First-principles data

When Nb4ZnSnC2 (niobium zinc tin carbide) (P-6m2) is calculated with r2SCAN, the DOS near EF (about ±0.2 eV) is 0.497 states/eV per atom.
We ran r2SCAN+SOC on intermetallic BaPdMnGa (R3m) and found that its DOS near EF (about ±0.2 eV) is 0.358 states/eV per atom, its highest spin moment of any atom is 3.984 Bohr magnetons and its magnitude of the largest atomic orbital magnetic moment is 0.010 Bohr magnetons.
We ran OFR2 on B19 TiAu (Pmma) (at 7.5 GPa) and found that its DOS near EF (about ±0.2 eV) is 0.637 states/eV per atom, its average Fermi velocity is 3.795 10⁵ m/s, its DOS spin polarization near EF is 39.69 % and its highest spin moment of any atom is 0.773 Bohr magnetons. As measured, TiAu (Pmma) has an ordered moment of 0.15 μB (for Ti, at 2 K, by neutron diffraction, on a polycrystal).
When Cu3Au-type VPt3 (+3% biaxial strain in the (001) plane) is calculated with r2SCAN, the DOS near EF (about ±0.2 eV) is 0.930 states/eV per atom, the DOS spin polarization near EF is 54.98 %, the highest spin moment of any atom is 1.665 Bohr magnetons, the strain energy per atom is 24.33 meV/atom and the mean in-plane stress σ∥ (positive = tensile) is 8.298 GPa. Measurements on unstrained VPt3 (phase not stated) find an ordered moment of 1 μB (for V, 1.7 K, atomically ordered).
When intermetallic Mg2RhAl3 (R-3m) (at 5 GPa) is calculated with MVS, the DOS near EF (about ±0.2 eV) is 0.285 states/eV per atom.
When Fe2Sb3 (iron antimonide) (R-3c) (+0.75% biaxial strain in the (0001) plane) is calculated with r2SCAN+rVV10, the DOS near EF (about ±0.2 eV) is 0.669 states/eV per atom, the DOS spin polarization near EF is -27.05 % and the highest spin moment of any atom is 2.486 Bohr magnetons.
We ran HSE06 on MoCr3Al2C2 (molybdenum chromium aluminum carbide) (P3m1) and found that its DOS near EF (about ±0.2 eV) is 0.328 states/eV per atom.
We ran HSE06 on intermetallic MnNi3Co (I4mm) and found that its DOS near EF (about ±0.2 eV) is 0.184 states/eV per atom, its DOS spin polarization near EF is 22.79 % and its highest spin moment of any atom is 4.014 Bohr magnetons.
When GdCuSi (P63/mmc) (-3% biaxial strain in the (10-10) plane) is calculated with PBEsol, the DOS near EF (about ±0.2 eV) is 0.332 states/eV per atom, the DOS spin polarization near EF is 47.15 %, the highest spin moment of any atom is 6.814 Bohr magnetons, the strain energy per atom is 21.71 meV/atom and the mean in-plane stress σ∥ (positive = tensile) is -6.450 GPa.
We ran PBEsol on intermetallic CoAg (R-3m) (+0.8% biaxial strain in the (0001) plane) and found that its DOS near EF (about ±0.2 eV) is 1.163 states/eV per atom, its average Fermi velocity is 3.148 10⁵ m/s, its DOS spin polarization near EF is -74.91 %, its highest spin moment of any atom is 1.762 Bohr magnetons, its MAE (positive for easy axis) is -0.091 meV/atom and its magneto-crystalline anisotropy energy (MAE) per volume (positive values favour an easy axis) is -1.057 MJ/m³.
We ran HSEsol on KCo2S2 (potassium cobalt sulfide) (I4/mmm) and found that its DOS near EF (about ±0.2 eV) is 0.126 states/eV per atom, its DOS spin polarization near EF is -100 % and its highest spin moment of any atom is 2.311 Bohr magnetons.
We ran PBEsol on Hf2ZrTiN4 (hafnium zirconium titanium nitride) (C2/m) (-1% uniaxial strain along [100]) and found that its DOS near EF (about ±0.2 eV) is 0.358 states/eV per atom, its strain energy per atom is 1.374 meV/atom and its uniaxial stress (tension positive) is -3.575 GPa.
When intermetallic TiNi2Pt (P4/mmm) (-3% biaxial strain in the (001) plane) is calculated with PBEsol (remark: doubtful: the average over energy may be far from the value at the Fermi level itself, and can even change the other way), the DOS near EF (about ±0.2 eV) is 0.227 states/eV per atom.
When Y3CoTe (yttrium cobalt telluride) (P2_1/m) (+3% shear strain between [010] and [100]) is calculated with r2SCAN, the DOS near EF (about ±0.2 eV) is 0.638 states/eV per atom, the strain energy per atom is 2.659 meV/atom and the shearing stress (τ) is 1.080 GPa.
We ran optB88-vdW on intermetallic Au4Mg3 (Immm) (on the lattice of Au4Ag3) and found that its DOS near EF (about ±0.2 eV) is 0.270 states/eV per atom.
We ran HSE06 on Ti2RuC (titanium ruthenium carbide) (P6_3/mmc) and found that its DOS near EF (about ±0.2 eV) is 0.556 states/eV per atom, its VRH shear modulus G is 76.28 GPa, its isotropic Young's modulus in the Voigt–Reuss–Hill (VRH) scheme is 205.9 GPa, its elastic stiffness constant C11 is 400.6 GPa, its elastic stiffness constant C12 is 122.5 GPa and its elastic stiffness constant C13 is 155.3 GPa.
When Ta2CrTe6 (tantalum chromium telluride) (C2/m) is calculated with optB86b-vdW, the DOS near EF (about ±0.2 eV) is 0.667 states/eV per atom, the DOS spin polarization near EF is 15.58 % and the highest spin moment of any atom is 2.836 Bohr magnetons.
When MnFe5Cd4 (P4/mmm) (on the lattice of MnFe5Ga4) is calculated with LDA, the DOS near EF (about ±0.2 eV) is 1.031 states/eV per atom, the DOS spin polarization near EF is -6.42 %, the highest spin moment of any atom is 1.776 Bohr magnetons, the MAE (positive for easy axis) is 0.063 meV/atom, the magneto-crystalline anisotropy energy (MAE) per volume (positive values favour an easy axis) is 0.911 MJ/m³ and the orbital contribution to the magnetic moment of the most magnetic element is 0.050 Bohr magnetons.
When Y2AlBN4 (P-6m2) is calculated with LDA, the DOS near EF (about ±0.2 eV) is 0.530 states/eV per atom.
When KAgCl3 (potassium silver chloride) (R-3c) (-0.8% biaxial strain in the (0001) plane) is calculated with OFR2, the DOS near EF (about ±0.2 eV) is 0.270 states/eV per atom.
We ran BEEF-vdW on beta-WB (Cmcm) and found that its DOS near EF (about ±0.2 eV) is 0.414 states/eV per atom and its average Fermi velocity is 6.356 10⁵ m/s.
We ran r2SCAN on intermetallic Ru4Ni5Pt (Amm2) (on the lattice of Co4Ni5Pt) and found that its DOS near EF (about ±0.2 eV) is 1.150 states/eV per atom.
We ran HSE06 on intermetallic Pd4Cu3Sn2 (C2/m) (-2% biaxial strain in the (100) plane) and found that its DOS near EF (about ±0.2 eV) is 0.217 states/eV per atom, its strain energy per atom is 10.04 meV/atom and its mean in-plane stress σ∥ (positive = tensile) is -5.124 GPa.
We ran LDA on intermetallic MnAl (P4/mmm) (-0.75% uniaxial strain along [001]) and found that its DOS near EF (about ±0.2 eV) is 0.665 states/eV per atom, its average Fermi velocity is 4.121 10⁵ m/s, its DOS spin polarization near EF is -37.88 %, its highest spin moment of any atom is 2.000 Bohr magnetons, its strain energy per atom is 0.145 meV/atom and its uniaxial stress (tension positive) is -0.431 GPa. As measured, unstrained MnAl (τ, P4/mmm) has an ordered moment of 1.94 μB (for Mn).
When Y3Os2Au (P4/mmm) is calculated with HSE06, the DOS near EF (about ±0.2 eV) is 0.302 states/eV per atom.
When La2ZnSb4 (lanthanum zinc antimonide) (P-4m2) (on the lattice of Y2ZnSb4) is calculated with HSE06, the DOS near EF (about ±0.2 eV) is 0.231 states/eV per atom.
We ran PBEsol on TiW5Al2 (P-4m2) and found that its DOS near EF (about ±0.2 eV) is 0.462 states/eV per atom, its VRH shear modulus G is 130.5 GPa, its isotropic Young's modulus in the Voigt–Reuss–Hill (VRH) scheme is 331.7 GPa, its elastic stiffness constant C11 is 488.6 GPa, its elastic stiffness constant C12 is 117.9 GPa and its elastic stiffness constant C13 is 127.5 GPa.
We ran r2SCAN on Pd6NiAl (P4/mmm) and found that its DOS near EF (about ±0.2 eV) is 1.375 states/eV per atom.
We ran LDA on γ-MoC (P-6m2) (+2% uniaxial strain along [1-100]) and found that its DOS near EF (about ±0.2 eV) is 0.213 states/eV per atom, its average Fermi velocity is 5.735 10⁵ m/s, its strain energy per atom is 7.454 meV/atom and its uniaxial stress (tension positive) is 11.77 GPa.
We ran LDA on Nb2MnFeIr2Al2 (P-4m2) and found that its DOS near EF (about ±0.2 eV) is 0.305 states/eV per atom, its DOS spin polarization near EF is 65.00 % and its highest spin moment of any atom is 1.027 Bohr magnetons.
When Ba2Au6SiGe (P4mm) (at 4 GPa) is calculated with r2SCAN (remark: doubtful: the k-mesh, or the interpolation on it, may be too coarse), the DOS near EF (about ±0.2 eV) is 0.426 states/eV per atom.
We ran PBEsol on intermetallic Ni3Sn (Pmmn) and found that its DOS near EF (about ±0.2 eV) is 0.634 states/eV per atom.